DFT results

Cd3Hg2S4Se in I-4m2 by HISS -> theoretical smallest direct gap 1.384 eV, hole effective mass (harmonic mean over directions) 0.353 m_e
GaTaO4 in I41md, (100) surface, 9.8 Å film by HSE06 -> theoretical smallest direct gap 3.455 eV
Sc2CS in P63/mmc, (11-20) surface, 8.5 Å film by HSE06 -> theoretical smallest direct gap 1.009 eV
ordered WS1.5Se0.5 in P2_1/m by HSE06@PBE -> theoretical smallest direct gap 1.922 eV
RbAgHgSe2 in C2/m, (010) surface, 8.8 Å slab by HSEsol -> theoretical smallest direct gap 1.963 eV
Pb3SeTe2 in Immm, (001) surface, 20.1 Å slab by HSE06 -> theoretical smallest direct gap 0.777 eV
Hg3Se2Te in Cc, (010) surface, 20.0 Å film by HSE06 -> theoretical smallest direct gap 0.509 eV
Ca2PbI6 in P-31m, sheet, 1 layer by r2SCAN+D3(BJ) -> theoretical smallest direct gap 4.066 eV
ordered ZnS0.6Se0.4 in Imm2, (010) surface, 9.7 Å slab by sX-LDA -> theoretical smallest direct gap 2.828 eV
KAgC2 in P4/mmm by WC -> theoretical smallest direct gap 2.656 eV
CdHg2Se2Te in Cmc2_1 by HISS -> theoretical smallest direct gap 0.757 eV
Sb6S4Se2Te3 in Cm by rVV10 -> theoretical smallest direct gap 0.324 eV
Be2SnGeP4 in I-4, (100) surface, 13.2 Å film by r2SCAN (remark: doubtful: the cells may differ in a second way, such as a distortion that only some of them made, so their differences needn't come from the stated change) -> theoretical smallest direct gap 0.263 eV
ZnIn2GeN4 in I-42m, (100) surface, 11.9 Å slab by HISS -> theoretical smallest direct gap 0.693 eV
LaTaN2O in Pmc2_1, (110) surface, 9.9 Å slab by vdW-DF3-opt2 -> theoretical smallest direct gap 2.002 eV [observed: bulk LaTaN2O (alloy, Imma): band gap 2.0 eV (optical measurement)]
CdSn4Te5 in I4, (100) surface, 9.8 Å film by HISS -> theoretical smallest direct gap 1.035 eV
CaMg2AsSb in P3m1, (11-20) surface, 9.0 Å slab by r2SCAN -> theoretical smallest direct gap 1.606 eV
double perovskite Ca2AlNbO6, (010) surface, 10.8 Å slab by vdW-DF3-opt2 -> theoretical smallest direct gap 2.975 eV
Li5CuO4 in C2/m, (100) surface, 4.5 Å film by HSE06 -> theoretical smallest direct gap 2.716 eV
ordered Sn0.5Ge0.5 in P2_1, (001) surface, hydrogen-terminated film, 15.1 Å thick by SOGGA -> theoretical smallest direct gap 0.717 eV
SrGaSiH in P3m1, (11-20) surface, 8.3 Å slab by HSE12 -> theoretical smallest direct gap 1.280 eV
MgZn4Se4Te in Imm2, (010) surface, 6.1 Å slab by r2SCAN -> theoretical smallest direct gap 1.975 eV
AcHO2 in P2_1 by r2SCAN -> theoretical smallest direct gap 4.266 eV
AgF2H in R-3m by HSE06@PBE -> theoretical smallest direct gap 3.576 eV
ordered GaSe0.5S0.5 in Pmn2_1 by sX-LDA -> theoretical smallest direct gap 1.797 eV
Mg2AgAlS4 in I-42m, (100) surface, 5.7 Å slab by HSE12s -> theoretical smallest direct gap 2.652 eV
CsVCl6 in F-43m, (110) surface, 14.2 Å slab by HISS -> theoretical smallest direct gap 2.551 eV
CdSnZnO3 in P2_1/m, (010) surface, 6.6 Å slab by HISS (remark: doubtful) -> theoretical smallest direct gap 2.409 eV
Sb6S2Te7 in C2/m, (110) surface, 8.2 Å film by HSE06 -> theoretical smallest direct gap 1.107 eV
PbI2 in P3m1 by r2SCAN -> theoretical smallest direct gap 2.631 eV [observed: PbI2 (P-3m1): band gap 2.52 eV (bulk crystal)]
InBiTe2 in R3m, (11-20) surface, 13.1 Å slab by HSE06 -> theoretical smallest direct gap 1.081 eV
Cd2P3I in C2/c, (010) surface, 9.3 Å slab by HSEsol -> theoretical smallest direct gap 0.789 eV [observed: bulk Cd2P3I (Cc): band gap 1.83 eV]